First-principles data

According to revPBE+D3, calcium oxide (CaO) has an electronic dielectric constant of 3.77. Experiment gives it an electronic permittivity of 3.27.
According to HSE06 hybrid DFT, wakefieldite (YVO4) (based on the r2SCAN crystal structure) (remark: on the structure from r²SCAN) has an electronic dielectric constant of 3.77.
According to revPBE, BaTe4O9 (space group #15) has an electronic dielectric constant of 4.05.
At the RPBE level, zinc-blende AlAs (space group F-43m) shows an electronic dielectric constant of 9.40. Measurements on it find an electronic permittivity of 8.16 (zincblende).
According to B3LYP, Bi3FeMo2O12 (space group C2/c) has an electronic dielectric constant of 4.91.
At the HSE06 hybrid DFT level, barium nickel fluoride (BaNiF4) (space group #36) (r2SCAN+rVV10 optimized structure) (remark: on the structure from r²SCAN+rVV10) shows an electronic dielectric constant of 2.43.
At the revPBE level, Cs2W3O9(TeO3) (space group #173) shows an electronic dielectric constant of 4.01.
According to B3LYP, chlorargyrite (AgCl) has an electronic dielectric constant of 3.99. In the lab, it shows an electronic permittivity of 3.97 (low temperature).
According to BLYP, villiaumite (NaF) has an electronic dielectric constant of 1.84. In experiments on it, the electronic permittivity is 1.7 (square of refractive index).
According to PBE0, potassium chloride (KCl) has an electronic dielectric constant of 2.19. When it is measured, the electronic permittivity is 2.13 (rock-salt, square of optical refractive index).
According to HSE06 hybrid DFT, chalcopyrite AgGaS2 (space group I-42d) (on the r2SCAN structure) (remark: on the structure from r²SCAN) has an electronic dielectric constant of 5.73. When it is measured, the electronic permittivity is 5.7 (optical reflectivity).
According to BLYP, LiFePO4 (space group Pnma) has an electronic dielectric constant of 3.72.
At the r2SCAN meta-GGA level, Na3AlF6 (space group P21/c) shows an electronic dielectric constant of 1.83.
At the DFT (PBEsol) level, rock salt KF shows an electronic dielectric constant of 2.02. Experimentally, KF (Fm-3m) has an electronic permittivity of 1.85.
According to B3LYP, NbSbO4 (space group Pna21) has an electronic dielectric constant of 4.91.
According to PBE0, Ba2EuSbO6 (space group Fm-3m) has an electronic dielectric constant of 3.87.
At the r²SCAN+rVV10 with independent particles and G0W0's gap level, rhombohedral Sb2Te3 (r2SCAN+rVV10 optimized structure) shows an electronic dielectric constant of 38.1. When it is measured, the electronic permittivity is 51 (in the basal plane, 300 K, infrared reflectance).
According to RPBE, NaCl-type RbI has an electronic dielectric constant of 2.51. Experimentally, it has an electronic permittivity of 2.63 (NaCl type).
According to r2SCAN meta-GGA, MgAl2O4 spinel (space group #227) (r2SCAN+rVV10 optimized structure) has an electronic dielectric constant of 2.90. In experiments on it, the electronic permittivity is 2.96 (square of refractive index).
At the r2SCAN meta-GGA level, rock-salt SrO (space group Fm-3m) (on the r2SCAN+D4 structure) shows an electronic dielectric constant of 3.52. Experiment gives it an electronic permittivity of 3.5.
At the B3LYP level, beta-Ga2O3 (space group C2/m) shows an electronic dielectric constant of 3.64. As measured, Ga2O3 (C2/m) has an electronic permittivity of 3.53 (β).
According to r2SCAN meta-GGA, X2-Y2SiO5 (at the r2SCAN+D4 geometry) has an electronic dielectric constant of 3.31. As measured, it has an electronic permittivity of 3.11 (least principal value, infrared generalized ellipsometry).
According to PBE+D3, brucite (Mg(OH)2) has an electronic dielectric constant of 2.66. Experiment gives Mg(OH)2 (P-3m1) an electronic permittivity of 2.5 (brucite, single crystal, along c, square of measured refractive index).
According to r²SCAN+D3, Bi2ZnB2O7 (space group #32) has an electronic dielectric constant of 4.30.